Formula  Symmetry  Case  Theory  Remark  Result  experimental value
hcp iridium  P6₃/mmc, No. 194  (0001) biaxial strain, ε = -1%  DFT (LDA)  doubtful  average Fermi velocity 5.828 10⁵ m/s  -
beta1-K₂ThF₆  -  -  DFT (LDA)  -  enthalpy of formation -3.86 eV per atom  -
L12 trinickel aluminide  -  -  DFT-PBEsol  -  electronic DOS in a window of about ±0.2 eV centered on the Fermi energy 0.908 states/eV per atom; average Fermi velocity 2.375 10⁵ m/s; spin polarization P close to the Fermi level -37.41 %; maximum local spin moment 0.240 Bohr magnetons  ordered moment 0.075 μB (cubic Cu3Au type (L1_2), for Ni, magnetisation)
PbGeSSe  R3m, No. 160  -  DFT-HSE06  -  theoretical Eg^dir 0.477 eV  -
NiSnP₂O₈  C2/m, No. 12  -  DFT-PBE  -  V/N 11.6 A^3/atom  -
Sc₂GaN₃  I4/mmm, No. 139  -  DFT (LDA)  without LO-TO splitting  top zone-centre optical mode 665 cm^-1  -
PbCdS₂  Cm, No. 8  -  LAK  -  theoretical VBM–CBM gap 0.27 eV  -
In₄PO₄I  C2/m, No. 12  +2% axial strain in the [100] direction  DFT-r2SCAN  -  energy relative to the unstrained structure 1.409 meV per atom; uniaxial normal stress (compression negative) 1.243 GPa  -
211 MAX phase Nb₂AlC  -  -  DFT-PBE  -  V/N 14.6 A^3/atom  -
Na₂HCl  R3̄m, No. 166  (0001) biaxial strain, ε = -2.4%  PBEsol+D3(BJ)  -  static dielectric constant κ 6.9  -
sodium hexafluoroscandate (Na₃ScF₆)  Fm3̄m, No. 225  -  DFT-r2SCAN  -  enthalpy of formation -3.42 eV per atom  -
NbRu₃O₈  R3̄, No. 148  -3.6% axial strain in the [11̄00] direction  DFT-PBE  -  c-axis length 8.661 Å; density 7.343 g/cc; ⟨dNN⟩ 1.999 Å; shortest Nb nearest-neighbour distance 2.006 Å; longest Nb bond length in the first coordination shell 2.047 Å; average strain perpendicular to the loading direction 1.184 %  -
antiperovskite Gd₃AlC  -  +1% biaxial strain in (001), no Poisson relaxation  revPBE  doubtful  electronic DOS in a window of about ±0.2 eV centered on the Fermi energy 0.512 states/eV per atom; spin polarization P close to the Fermi level -28.19 %  -
Nb2CAs  Pmc21  at 4.5 GPa  DFT-PBEsol  -  electronic DOS in a window of about ±0.2 eV centered on the Fermi energy 0.411 states/eV per atom  -
B2 LaCd  -  -  r2SCAN+rVV10  -  bulk modulus 47 GPa  -
W2MoO9  P4/mmm  -  DFT-PBEsol  doubtful: it includes the strain energy of another functional's geometry  enthalpy of formation -2.07 eV per atom  -